Calculated properties

In the lab, LaTe2 (Fe2As structure, P4/nmm) shows a density of 6.82 g/cm³. Calculations on LaTe2 [Pmmn] with r2SCAN+D3(BJ) yield a mass density of 6.874 g/cm³, an average nearest-neighbour interatomic distance of 3.283 Å, a lattice parameter a of 4.535 Å, a b-axis lattice constant of 4.557 Å, a c of 9.214 Å and a shortest La nearest-neighbor distance of 3.317 Å.
With DFT (LDA), we obtain for ScTaO4 [P21] (+4.5% biaxial strain in the (100) plane) a calculated electronic band gap of 2.84 eV.
Calculations on Cu2NF [P-4m2, tetragonal] with PET-OMat-S (machine-learned potential) yield an average volume per atom of 11.9 Å^3/atom.
Calculations on ordered KCl0.75Br0.25 [R-3m, rhombohedral] ((0001) plane strained biaxially by +3%) with DFT (r2SCAN) yield a directionally averaged hole effective mass (harmonic mean) of 2.611 m_e, a strain energy of 4.367 meV/atom and a mean in-plane normal stress in the tension-positive convention of 0.701 GPa.
With SCAN, we obtain for SrAl2TiO6 [P4/mmm, tetragonal] a conduction-band effective mass of 0.98 m_e.
Calculations on Hf2ZrSiO8 [Amm2, orthorhombic] (at the lattice parameters of Hf2ZrTiO8) with DFT-PBEsol (remark: doubtful) yield a conduction-band effective mass of 1.17 m_e.
Calculations on CaZn2O3 [P3m1, trigonal] with SevenNet-0 (machine-learned potential) yield an elastic constant C44 of 13.13 GPa, a Poisson's ratio (Hill) of 0.401, a longitudinal wave velocity of the polycrystalline aggregate of 5.539 km/s, a S-wave velocity of the polycrystalline material of 2.249 km/s and a Debye temperature derived from elastic moduli of 313.4 K.
With DFT (r2SCAN), we obtain for chalcopyrite cadmium germanium arsenide ((001) plane strained biaxially by -0.75%) an average volume per atom of 25.2 Å^3/atom.
Measurements on Sn (alpha-Sn, diamond structure, Fd-3m) find a highest zone-centre phonon of 197 cm⁻¹ (film, Raman spectroscopy). Calculations on α-Sn [Fd-3m] with GFN1-xTB (tight binding) (remark: without LO-TO splitting) yield a maximum zone-center phonon frequency (no LO-TO splitting) of 214 1/cm.
Calculations on Si3GePd2 [F222] with DFT (r2SCAN) yield a DOS near EF (about ±0.2 eV) of 0.370 states/eV per atom.
Calculations on spinel nickel germanate ((001) plane strained biaxially by -0.75%) with rigid-ion Morse (force field) yield a strain energy of 1.022 meV/atom and a mean in-plane normal stress in the tension-positive convention of -2.180 GPa.
Calculations on CsRbSnI6 [F-43m, cubic] with DFT-PBE yield a Voigt–Reuss–Hill shear modulus of 3.47 GPa, an isotropic Young's modulus in the Voigt–Reuss–Hill (VRH) scheme of 9.03 GPa, an elastic constant C11 of 10.50 GPa, an elastic constant C12 of 6.06 GPa, an elastic constant C44 of 4.68 GPa and a Poisson's ratio (Hill) of 0.300.
Calculations on LiPbSi [P6_3/mmc, hexagonal] (at the lattice parameters of LiPbGe) with DFT-PBEsol (remark: without LO-TO splitting) yield a maximum zone-center phonon frequency (no LO-TO splitting) of 289 1/cm.
With DFT-PBE, we obtain for CuZn4O5 [Imm2, orthorhombic] (remark: doubtful: the run may have ended in a false, metastable or unconverged electronic or spin state) a DOS near EF (about ±0.2 eV) of 0.547 states/eV per atom and a largest on-site spin moment of 0.000 μ_B.
Calculations on Pb3F5I [Cmc2_1, orthorhombic] (P = 4.5 GPa) with PBE0@PBE yield a calculated minimum direct energy gap of 5.136 eV.
Calculations on V2S2SeTe [P3m1, trigonal] (at the lattice parameters of Mo2S2SeTe) with DFT (r2SCAN) yield a magnetic moment per atom of 0.32 μB per atom.
Calculations on ScGaSi2O7 [C2, monoclinic] (at the lattice parameters of ScInSi2O7) with DFT-PBEsol yield an average nearest-neighbour interatomic distance of 1.734 Å and a Ga-site bond length averaged over the 6 nearest neighbours of 2.076 Å.
Experiment gives CsPbI3 (Pnma) a volume of 47.46 Å³/atom (295 K, diffraction). With MACE-MPA-0 (machine-learned potential), we obtain for α-CsPbI3 [Pm-3m] an average volume per atom of 52.7 Å^3/atom.
In experiments on HfO2 (P21/c), the volume is 11.53 Å³/atom (diffraction). With PET-MAD-S 1.6+D3(BJ) (machine-learned potential), we obtain for monoclinic HfO2 [P21/c] an average volume per atom of 11.5 Å^3/atom.
With HSE06@PBE, we obtain for a sheet of Bi4S3Se3 a calculated electronic band gap of 1.86 eV.
With PW91, we obtain for ordered Cd0.2Zn0.8S [R3m, rhombohedral] an average volume per atom of 21.5 Å^3/atom.
Experiment gives unstrained PbTe (Fm-3m) a highest zone-centre phonon of 31.7 cm⁻¹ (a transverse optical mode, at 300 K). With DFT-PBE, we obtain for rock-salt lead telluride [Fm-3m, cubic] (uniaxially strained by -0.75% along [111]) (remark: without LO-TO splitting) a maximum zone-center phonon frequency (no LO-TO splitting) of 30 1/cm.
With DFT (r2SCAN), we obtain for MgMnW2O8 [C2/m, monoclinic] a calculated Eg sampled on the k-grid (possibly larger than the full-zone gap, set to 0 when less than 0.1 eV) of 2.53 eV.
Calculations on Ga2Al2P3As [Cm, monoclinic] (uniaxial strain ∥ [001]: +1.5%, transverse dimensions constant) with GFN1-xTB (tight binding) yield a strain energy of 1.815 meV/atom and an axial stress under uniaxial loading (tensile positive) of 1.714 GPa.